Simulation summary

Experimentally, bulk InN (P63mc) has a band gap of 0.7 eV (photoluminescence). According to PBE+D3, the (112̄0) surface of InN (indium nitride) (t_film = 7.2 Å) has a theoretical smallest direct gap of 0.624 eV.

Measurements on bulk PbSe (rocksalt, Fm-3m) find a smallest direct gap of 0.29 eV (300 K). At the rev-vdW-DF2 level, a sheet of PbSe (Cmcm) (3 layers) shows a theoretical smallest direct gap of 0.974 eV.